Simulation summary

DFT (r2SCAN) predicts that the (10-11) surface of SrTiO3 (R-3) (8.9 Å film) has an ionization potential (IP) of 4.78 eV. In the lab, SrTiO3 (cubic perovskite, Pm-3m) shows an ionisation energy of 7.5 eV ((001) face, photoelectron spectroscopy). HSE12 predicts that the (010) ordered InP0.5As0.5 surface (#8) (t_film = 8.5 Å) has an ionization potential (IP) of 5.62 eV. HSE06+D3 gives a 2D sheet of Ag2CdP2S6 (#15) (2 monolayers) an ionization potential (IP) of 6.78 eV. hybrid DFT (HSE06) gives the (100) ordered Cd0.8Hg0.2Se surface (#119) (t_film = 8.6 Å) an ionization potential (IP) of 6.13 eV. hybrid DFT (HSE06) gives a (001)-cut slab of AgBS2 (approximately 9 Å thick, indexed in the ordered unit cell, with O on the outermost S sites) an ionization potential (IP) of 6.91 eV. EV93 gives the (001) cobalt phosphoselenide surface (#198) (t_film = 13.8 Å) an ionization potential (IP) of 4.65 eV. hybrid DFT (HSE06) gives the (100) ordered Ge0.25Si0.75 surface (#115) (13.6 Å film with H-terminated surfaces) an ionization potential (IP) of 4.88 eV. DFT (r2SCAN) gives the (001) surface of KCuS (Pnma) (15.5 Å film) an ionization potential (IP) of 3.66 eV. vdW-DF3-opt2 predicts that a 2D sheet of Ge2ZrF8 (#12) (2 monolayers) has an ionization potential (IP) of 7.28 eV. HSE06+D3 predicts that a 2D sheet of Hf2TiS4Se2 (#12) (1-layer slab) has an ionization potential (IP) of 6.28 eV. DFT (r2SCAN) gives the (11-20) BaMoF6 surface (#166) (t_film = 3.7 Å) an ionization potential (IP) of 5.45 eV. hybrid DFT (HSE06) gives the (101) surface of AgBiOSe (P4/nmm) (11.0 Å film) an ionization potential (IP) of 5.28 eV. DFT (PBEsol) predicts that the (100) ramsdellite titanium(IV) oxide surface (t_film = 4.7 Å) has an ionization potential (IP) of 8.06 eV. Experimentally, TiO2 (phase not stated) has an ionisation energy of 7.3 eV. TM gives the (100) CaTl2I4 surface (#12) (t_film = 13.0 Å) (remark: doubtful: the cells may differ in a second way, such as a distortion that only some of them made, so their differences needn't come from the stated change) an ionization potential (IP) of 5.89 eV. SG4 gives the (100) zircon-type bismuth vanadium tetraoxide surface (t_film = 11.0 Å) an ionization potential (IP) of 7.29 eV. DFT (PBEsol) gives the (010) Ga2Ge2O7 surface (#12) (t_film = 4.3 Å) an ionization potential (IP) of 6.75 eV. hybrid DFT (HSE06) predicts that the (010) surface of MgAl2GeO6 (C2/c) (10.2 Å film) has an ionization potential (IP) of 7.03 eV. DFT (LDA) predicts that a 2D sheet of rhombohedral chromic chloride (#148) (2 monolayers) has an ionization potential (IP) of 6.63 eV. DFT (r2SCAN) gives the (001) CrAsSe surface (#198) (t_film = 12.1 Å) an ionization potential (IP) of 5.16 eV. DFT (PBEsol) predicts that the (001) Rb2CuCl2Br2 surface (#64) (t_film = 10.7 Å) has an ionization potential (IP) of 5.84 eV. hybrid DFT (HSE06) predicts that the (001) FeBi2F8 surface (#12) (t_film = 8.8 Å) has an ionization potential (IP) of 4.64 eV. hybrid DFT (HSE06) gives the (110) surface of HgSb2 (I41/amd) (8.2 Å film) an ionization potential (IP) of 4.49 eV. DFT (PBEsol) gives the (110) RbTlS surface (#12) (t_film = 16.8 Å) an ionization potential (IP) of 3.72 eV. DFT (r2SCAN) gives the (010) potassium tribromide surface (#2) (t_film = 12.3 Å) an ionization potential (IP) of 6.57 eV. hybrid DFT (HSE06) gives the (110) BiAlTe3 surface (#11) (t_film = 11.1 Å) an ionization potential (IP) of 5.84 eV. PBEsol+U gives the (100) copper(II) niobate surface (#2) (t_film = 14.6 Å) (remark: not the ground state) an ionization potential (IP) of 6.55 eV. DFT (PBEsol) gives the (100) surface of In3Ga2As5 (C2) (14.0 Å film) an ionization potential (IP) of 4.58 eV. optB88-vdW gives the (100) surface of Ga4AlN3P2 (C2) (11.5 Å film) an ionization potential (IP) of 5.49 eV. HSEsol gives the (010) BaCu2Te2 surface (#62) (t_film = 6.6 Å) an ionization potential (IP) of 4.35 eV. DFT (r2SCAN) predicts that the (11-20) WC-type ZrSe surface (t_film = 21.2 Å) has an ionization potential (IP) of 3.39 eV. r2SCAN+rVV10 gives the (001) ferrous dititanate surface (#63) (t_film = 15.0 Å) an ionization potential (IP) of 4.03 eV. DFT (PBEsol) gives the (001) BaSn2O3 surface (#74) (t_film = 5.1 Å) an ionization potential (IP) of 4.27 eV.